First-principles data

formula, space group, case, measured, method, remark, result
monoclinic ScHf5C6(010) surface, C2/m, 14.7 Å film, -, HSE12s, -, average DOS within approximately ±0.2 eV of the Fermi level 0.226 states/eV per atom
tetragonal Ca5Zn4Ga, P4/mmm, -, -, r2SCAN, -, average DOS within approximately ±0.2 eV of the Fermi level 0.593 states/eV per atom
SrCa2Al, -, "film with its surfaces parallel to the (110) planes, about 8 Å thick (on the ordered crystal's own axes), with Sc for the outermost Ca", -, HSE06, -, average DOS within approximately ±0.2 eV of the Fermi level 0.811 states/eV per atom
rhombohedral Ti3MoC4, R-3m, -, -, HSE06, -, average DOS within approximately ±0.2 eV of the Fermi level 0.188 states/eV per atom
tetragonal CaRh2GaGe(100) surface, I4mm, 8.3 Å film, -, HSE06, -, average DOS within approximately ±0.2 eV of the Fermi level 0.396 states/eV per atom
tetragonal Au2AgIn(100) surface, I-4m2, 4.1 Å film, -, r2SCAN, doubtful, average DOS within approximately ±0.2 eV of the Fermi level 0.235 states/eV per atom
hexagonal MgTi5(11-20) surface, P-6m2, 4.4 Å film, -, LDA, -, average DOS within approximately ±0.2 eV of the Fermi level 1.737 states/eV per atom
trigonal Co2PtTe6(10-10) surface, P-31m, 11.6 Å film, -, PBEsol, -, average DOS within approximately ±0.2 eV of the Fermi level 0.631 states/eV per atom
tetragonal Fe3Co2Pd(110) surface, P4/mmm, 7.7 Å film, -, r2SCAN+rVV10, -, average DOS within approximately ±0.2 eV of the Fermi level 0.540 states/eV per atom; spin polarization near EF -56.14 %; maximum spin magnetic moment on a single atom 3.268 μB
tetragonal CaPdAuGa2(100) surface, P4/nmm, 6.3 Å film, -, PBEsol, doubtful, average DOS within approximately ±0.2 eV of the Fermi level 0.527 states/eV per atom
monoclinic Ba5Mg(100) surface, C2/m, 13.6 Å film, -, r2SCAN, -, average DOS within approximately ±0.2 eV of the Fermi level 1.614 states/eV per atom
Ta2WMoC4, P3m1, "(11-20) surface, 7.4 Å film", -, optB88-vdW, -, average DOS within approximately ±0.2 eV of the Fermi level 0.538 states/eV per atom
AuCu2In4, C2/m, -, -, r2SCAN, -, average DOS within approximately ±0.2 eV of the Fermi level 0.356 states/eV per atom
La2Rh2Zn, -, "film with its surfaces parallel to the (001) planes, about 12 Å thick (on the ordered crystal's own axes), with Co for the outermost Rh", -, optB88-vdW, -, average DOS within approximately ±0.2 eV of the Fermi level 0.662 states/eV per atom
tetragonal Ta4Mo(100) surface, I4/m, 7.3 Å film, -, HSE06, -, average DOS within approximately ±0.2 eV of the Fermi level 0.710 states/eV per atom
monoclinic Y6CuSe3S2(010) surface, C2/m, 17.8 Å film, -, HSE06, -, average DOS within approximately ±0.2 eV of the Fermi level 0.252 states/eV per atom
TiNb2CN2, I4/mmm, "(110) surface, 8.7 Å film", -, r2SCAN, -, average DOS within approximately ±0.2 eV of the Fermi level 0.388 states/eV per atom
hexagonal Sc2Co3Ga(10-10) surface, P6_3/mmc, 8.6 Å film, -, HISS, -, average DOS within approximately ±0.2 eV of the Fermi level 0.369 states/eV per atom; spin polarization near EF -1.86 %; maximum spin magnetic moment on a single atom 1.993 μB
tetragonal CaCo2As2, P4/nmm, -, "CaCo2As2 (I4/mmm): ordered moment = 0.37 μB (for Co, 10 K, saturation magnetisation)", HISS, -, average DOS within approximately ±0.2 eV of the Fermi level 0.363 states/eV per atom; spin polarization near EF -2.97 %; maximum spin magnetic moment on a single atom 1.356 μB
Ag2V3S6Te, P-62m, "(10-10) surface, 14.1 Å film", -, PBEsol, -, average DOS within approximately ±0.2 eV of the Fermi level 0.334 states/eV per atom
tetragonal NbRu5Si4, P4/mmm, -, -, r2SCAN, doubtful, average DOS within approximately ±0.2 eV of the Fermi level 0.339 states/eV per atom
tetragonal LaIrSbO(100) surface, P4/nmm, 10.5 Å film, -, PBEsol, -, average DOS within approximately ±0.2 eV of the Fermi level 0.298 states/eV per atom
tetragonal La2Pd4P3(100) surface, I-4m2, 4.2 Å film, -, PBEsol, -, average DOS within approximately ±0.2 eV of the Fermi level 0.772 states/eV per atom
tetragonal SrMg2PtIn, I4mm, -, -, WC, -, average DOS within approximately ±0.2 eV of the Fermi level 0.535 states/eV per atom
tetragonal Y5CuTe4(110) surface, I4/m, 20.1 Å film, -, PBEsol, "doubtful: the average over energy may be far from the value at the Fermi level itself, and can even change the other way", average DOS within approximately ±0.2 eV of the Fermi level 0.487 states/eV per atom
monoclinic CoMnS3(100) surface, P2_1/m, 11.3 Å film, -, PBEsol, -, average DOS within approximately ±0.2 eV of the Fermi level 0.550 states/eV per atom; spin polarization near EF 6.31 %; maximum spin magnetic moment on a single atom 2.617 μB
Ba3LaAg4, P4/mmm, "(110) surface, 13.9 Å film", -, PBEsol, -, average DOS within approximately ±0.2 eV of the Fermi level 1.011 states/eV per atom
rhombohedral IrRh2CoAl4(10-10) surface, R-3m, 6.0 Å film, -, r2SCAN+rVV10, -, average DOS within approximately ±0.2 eV of the Fermi level 0.335 states/eV per atom; spin polarization near EF -22.70 %; maximum spin magnetic moment on a single atom 1.432 μB
hexagonal La2Cu3Al(10-10) surface, P6_3/mmc, 14.4 Å film, -, r2SCAN+SOC, -, average DOS within approximately ±0.2 eV of the Fermi level 0.518 states/eV per atom
CaMgZn2Al, I-4m2, "(100) surface, 6.3 Å film", -, MVS, -, average DOS within approximately ±0.2 eV of the Fermi level 0.477 states/eV per atom
TiIn3, I4/mmm, -, -, r2SCAN-L, -, average DOS within approximately ±0.2 eV of the Fermi level 0.530 states/eV per atom; mean Fermi speed 4.391 10⁵ m/s
hexagonal Ca2MgRh3(10-10) surface, P6_3/mmc, 9.5 Å film, -, PBEsol, -, average DOS within approximately ±0.2 eV of the Fermi level 0.830 states/eV per atom